| formula | space group | system | method | calculated smallest direct gap [eV] | experiment |
|---|---|---|---|---|---|
| Mg$_{2}$Zn$_{3}$O$_{5}$ (magnesium zinc oxide) | #44 | ε$_{biax}$ = +3.6% in the (010) plane | HSE06@PBE | 3.029 | Zn0.6Mg0.4O (alloy, wurtzite, P63mc): optical gap = 4.35 eV (film, 298 K, approximate, excitonic absorption edge, barrier layers, optical transmittance) |
| GeTi$_{3}$O$_{8}$ | #143 | - | RPBE | 3.567 | - |
| AlB$_{2}$N$_{3}$ | #38 | P = 4 GPa | HSE06@PBE | 3.644 | - |
| InGaS2 | P-3m1 | - | DFT-PBE | 1.003 | - |
| KH2PO3Te | Cm | - | HSE06@PBE | 4.144 | - |
| CuGaW$_{2}$O$_{8}$ (copper gallium tungsten oxide) | #3 | applied [001]–[010] shear of +2.25% | mBJ | 0.609 | - |
| cubic LaAlO3 | Pm-3m | - | hybrid DFT (HSE06) | 5.027 | LaAlO3 (R-3c): band gap = 5.6 eV (single crystal, optical measurement) |
| GeSSe | #1 | - | HSE06@PBE | 2.852 | - |
| InGaN$_{2}$ (indium gallium nitride) | #156 | - | GW (G0W0@PBE) | 0.966 | In0.5Ga0.5N (alloy, wurtzite, P63mc): band gap = 1.75 eV (film, 295 K, optical absorption) |
| ScInN$_{2}$ (scandium indium nitride) | #166 | - | DFT-PBE | 2.575 | - |
| sinoite (Si$_{2}$N$_{2}$O) | - | - | hybrid DFT (HSE06) | 6.450 | - |
| Li2TaNbO6 | R-3 | +2.4% uniaxial strain along [1-100] | HSE06@PBE | 4.757 | - |
| 2H-CuAlO2 | P63/mmc | +2.4% biaxial strain in the (0001) plane | GW (G0W0@PBE) | 3.143 | - |
| NaAgCl2 | P4/mmm | +0.8% biaxial strain in the (110) plane | GW (G0W0@PBE) | 5.229 | - |
| Sr$_{2}$ScTaO$_{6}$ (strontium scandium tantalum oxide) | #15 | ε$_{biax}$ = +0.5% in the (001) plane | DFT-PBE | 3.539 | - |
| Ta2O5 | Pmmn | - | HSE06@PBE | 4.560 | Ta2O5 (Amm2): band gap = 4.0 eV (powder, diffuse reflectance) |
| K$_{2}$NbBiO$_{6}$ (potassium niobium bismuth oxide) | #225 | - | HSE06@PBE | 2.199 | - |
| BiOBr | Pnma | - | HSEsol | 3.754 | BiOBr (P4/nmm): smallest direct gap = 3.0 eV (293 K, optical absorption) |
| GaAlN$_{2}$ (gallium aluminum nitride) | #156 | - | RPBE | 2.675 | - |
| 2H-CuInO$_{2}$ | - | ε$_{biax}$ = +1.2% in the (0001) plane | DFT-PBE | 0.560 | - |
| ZnO (zinc oxide) | - | - | B3LYP | 2.894 | band gap = 3.3 eV (hexagonal) |
| CdHgTe$_{2}$ (cadmium mercury telluride) | #115 | - | B3LYP | 0.873 | - |
| wittichenite (Cu$_{3}$BiS$_{3}$) | - | ε$_{biax}$ = -3.6% in the (100) plane | DFT-PBE | 0.398 | Cu3BiS3 (P212121): smallest direct gap = 1.18 eV (film, 80 K, optical absorption onset) |
| argutite (GeO$_{2}$) | - | - | TASK | 2.556 | band gap = 4.68 eV (rutile) |